With GGA-PBE, we obtain for the (100) surface of MnSnGe (space group P4/nmm) (10.8 Å film) (remark: not the ground state) a net magnetic moment μ of 0.9 μ_B/atom.
With GGA-PBEsol, we obtain for BCo2Ni2Y (space group #21) (remark: doubtful) a net magnetic moment μ of 0.1 μ_B/atom.
With GGA-PBE, we obtain for a (010) film of CoFe (about 8 Å thick ({110} on the underlying cubic axes)) a net magnetic moment μ of 2.2 μ_B/atom.
With rev-vdW-DF2, we obtain for Cl3Cr2F3 (space group #146) a net magnetic moment μ of 0.8 μ_B/atom.
In experiments on FePd3 (Pm-3m), the saturation moment per atom is 1.1 μB (Cu3Au type, atomically ordered, low temperature). With GGA-PBE, we obtain for L12 FePd3 a net magnetic moment μ of 1.1 μ_B/atom.
With GGA-PBEsol, we obtain for the (001) surface of RuNi2Cu2 (space group C2/m) (12.2 Å film) a net magnetic moment μ of 0.3 μ_B/atom.
With GGA-PBE, we obtain for Co2Fe2NiPt (space group #38) a net magnetic moment μ of 1.6 μ_B/atom.
With GGA-PBEsol, we obtain for a (111) surface slab of Fe3Ge (thickness of about 8 Å, with substitution of the outermost Fe by Os) a net magnetic moment μ of 0.8 μ_B/atom.
Calculations on a (110) film of Co (about 8 Å thick) with r²SCAN yield a net magnetic moment μ of 1.9 μ_B/atom.
Calculations on a (10-10)-oriented surface of AuNi (space group #166) (t_film = 4.9 Å) with GGA-PBE yield a net magnetic moment μ of 0.4 μ_B/atom.
With LDA, we obtain for Pt3Se8V (space group #164) a net magnetic moment μ of 0.1 μ_B/atom.
Calculations on the (110) surface of Fe3Si (space group Fm-3m) (5.9 Å film) with BLYP yield a net magnetic moment μ of 1.5 μ_B/atom.
Calculations on FeLa4MnRu2Si4 (space group #121) with GGA-PBE yield a net magnetic moment μ of 0.2 μ_B/atom.
With PW91, we obtain for Co2Fe3Pt (space group #10) a net magnetic moment μ of 2.1 μ_B/atom.
With r²SCAN, we obtain for Mn2PtNi (space group Cmmm) a net magnetic moment μ of 2.2 μ_B/atom.
Calculations on a (001) film of Ti3O5 (about 10 Å thick) with GGA-PBEsol yield a net magnetic moment μ of 0.0 μ_B/atom.
With GGA-PBE, we obtain for As3FeMn3Ru2 (space group #38) a net magnetic moment μ of 1.4 μ_B/atom.
With GGA-PBEsol, we obtain for a (10-10) surface slab of OZn (thickness of about 11 Å, with substitution of the outermost Zn by Ni) a net magnetic moment μ of 0.2 μ_B/atom.
Calculations on a (1 1 0)-oriented surface of Au4Cr (space group #87) (t_film = 13.9 Å) with RPBE yield a net magnetic moment μ of 0.8 μ_B/atom.
Calculations on a (1 1 0)-oriented surface of CoRu (space group #123) (t_film = 7.2 Å) with GGA-PBE (remark: doubtful) yield a net magnetic moment μ of 0.2 μ_B/atom.
Calculations on a (11-20)-oriented surface of MnSb2Ti (space group #164) (t_film = 4.0 Å) with GGA-PBE yield a net magnetic moment μ of 1.1 μ_B/atom.
Measurements on MnPdGe (P-62m) find a saturation moment per atom of 1.167 μB (powder, 6 K, saturation magnetization). With WC, we obtain for MnPdGe (space group P-62m) a net magnetic moment μ of 1.1 μ_B/atom.
Calculations on a (1 1 0)-oriented surface of B2 CoHf (space group #221) (t_film = 4.4 Å) with GGA-PBEsol (remark: doubtful) yield a net magnetic moment μ of 0.0 μ_B/atom.
Calculations on Co2Fe2Ni (space group #12) with GGA-PBE yield a net magnetic moment μ of 1.8 μ_B/atom.
With GGA-PBE, we obtain for HfNbO8Ti2 (space group #21) a net magnetic moment μ of 0.1 μ_B/atom.
Calculations on a 2D slab of Br4CoNi (space group #12) (1 ML) with AM05 yield a net magnetic moment μ of 0.8 μ_B/atom.
In the lab, Co0.5Mn0.5Fe2O4 (Fd-3m) shows a saturation moment per atom of 0.53 μB (nanostructure, 4.2 K, VSM to 12 T). With PBE+U, we obtain for CoFe4MnO8 (space group #216) a net magnetic moment μ of 2.0 μ_B/atom.
Calculations on CsCl-type BeCo with WC yield a net magnetic moment μ of 0.2 μ_B/atom.
Calculations on the (010) surface of MoMn (space group Cmmm) (12.7 Å film) with GGA-PBEsol yield a net magnetic moment μ of 0.7 μ_B/atom.
Calculations on a 2D slab of Cl2Fe (space group #166) (1 ML) with rev-vdW-DF2 yield a net magnetic moment μ of 1.3 μ_B/atom.
Calculations on the (001) surface of MoFe2B4 (space group Immm) (18.8 Å film) with r²SCAN yield a net magnetic moment μ of 0.4 μ_B/atom.
With RPBE, we obtain for Co3IrPd (space group #10) a net magnetic moment μ of 1.2 μ_B/atom.